Calculated properties

When tetragonal Sc6CoCu (I4/mmm, No. 139) is calculated with r2SCAN meta-GGA, the cell volume per atom is 20.9 Å^3/atom.
We ran r2SCAN+U+rVV10 on Fe2HBr8 (C2/m) and found that its cell volume per atom is 29.8 Å^3/atom.
We ran r2SCAN+rVV10 on orthorhombic Zr2IBr5 (Amm2, No. 38) and found that its cell volume per atom is 32.4 Å^3/atom.
When monoclinic Au7GaAl2 (C2/c, No. 15) is calculated with r2SCAN meta-GGA, the cell volume per atom is 17.4 Å^3/atom.
When monoclinic HfFe3Si2 (C2/m, No. 12) is calculated with r2SCAN meta-GGA, the cell volume per atom is 13.5 Å^3/atom.
We ran r2SCAN meta-GGA on tetragonal La2Sc2In2O (I4/mmm, No. 139) and found that its cell volume per atom is 24.9 Å^3/atom.
We ran r2SCAN+rVV10 on monoclinic Ho2Sb5 (P2_1/m, No. 11) and found that its cell volume per atom is 27.8 Å^3/atom. In the lab, it shows a volume of 27.37 Å³/atom (diffraction).
When RaMn(SO4)2 (C2/m) is calculated with r2SCAN+U, the cell volume per atom is 15.2 Å^3/atom.
We ran r2SCAN meta-GGA on BaIn2ZrF8 (P2/m) and found that its cell volume per atom is 18.8 Å^3/atom.
When tetragonal Ca2Ni4Ge3P (P4mm, No. 99) is calculated with r2SCAN meta-GGA, the cell volume per atom is 15.8 Å^3/atom.
When cubic Nb6PtSb (Pm-3, No. 200) is calculated with r2SCAN meta-GGA, the cell volume per atom is 17.9 Å^3/atom.
When triclinic C12H11ClO4S (P-1, No. 2) is calculated with r2SCAN+rVV10, the cell volume per atom is 10.3 Å^3/atom.
We ran r2SCAN+rVV10 on triclinic C36H20F4N10O8 (P-1, No. 2) and found that its cell volume per atom is 10.4 Å^3/atom.
We ran r2SCAN+U+rVV10 on Rb2CoBr4 (Pnma) and found that its cell volume per atom is 34.1 Å^3/atom. Experimentally, it has a volume of 35.06 Å³/atom (200 K, diffraction).
We ran r2SCAN+rVV10 on tetragonal Pb2IBrF2 (P4mm, No. 99) and found that its cell volume per atom is 24.0 Å^3/atom.
When rhombohedral La8P3S5 (R-3m, No. 166) is calculated with r2SCAN+rVV10, the cell volume per atom is 26.1 Å^3/atom.
We ran r2SCAN meta-GGA on rhombohedral LaFe2Al (R3m, No. 160) and found that its cell volume per atom is 20.6 Å^3/atom.
When monoclinic AsIO5 (Cc, No. 9) is calculated with r2SCAN meta-GGA, the cell volume per atom is 15.2 Å^3/atom.
We ran r2SCAN+U on tetragonal Li2CdNpF8 (I-4, No. 82) and found that its cell volume per atom is 12.2 Å^3/atom.
When Sr2Ga2S5 (Pbca) is calculated with r2SCAN meta-GGA, the cell volume per atom is 23.6 Å^3/atom. Experimentally, it has a volume of 23.40 Å³/atom (diffraction).
When tetragonal Pd7AgSb2 (I4/mmm, No. 139) is calculated with r2SCAN meta-GGA, the cell volume per atom is 17.7 Å^3/atom.
We ran r2SCAN meta-GGA on orthorhombic LiCuPu2S5 (Cmc2_1, No. 36) and found that its cell volume per atom is 18.7 Å^3/atom.
We ran r2SCAN+U+rVV10 on monoclinic RbAgCoCl4 (P2_1/m, No. 11) and found that its cell volume per atom is 25.8 Å^3/atom.
We ran r2SCAN meta-GGA on tetragonal Ti5ZnAl4 (P4/mmm, No. 123) and found that its cell volume per atom is 16.0 Å^3/atom.
When Mg2ZrRh3 (P-3m1) is calculated with r2SCAN meta-GGA, the cell volume per atom is 15.7 Å^3/atom.
When cubic Bi3Pt3O11 (Pn-3, No. 201) is calculated with r2SCAN meta-GGA, the cell volume per atom is 12.2 Å^3/atom.
When monoclinic Bi3Mn2O7 (P2_1, No. 4) is calculated with r2SCAN+U, the cell volume per atom is 14.6 Å^3/atom.
When monoclinic CeEuCo2Ge2C (Cm, No. 8) is calculated with r2SCAN meta-GGA, the cell volume per atom is 17.4 Å^3/atom.
We ran r2SCAN meta-GGA on monoclinic AgAu3ZnGa (P2_1/m, No. 11) and found that its cell volume per atom is 16.8 Å^3/atom.
We ran r2SCAN meta-GGA on monoclinic Nb3CTe3 (P2_1/m, No. 11) and found that its cell volume per atom is 21.2 Å^3/atom.
We ran r2SCAN meta-GGA on orthorhombic Mg2Cu4Al3 (Cmce, No. 64) and found that its cell volume per atom is 15.0 Å^3/atom.
We ran r2SCAN+rVV10 on orthorhombic RbCu2Br2Cl (Cmcm, No. 63) and found that its cell volume per atom is 26.1 Å^3/atom.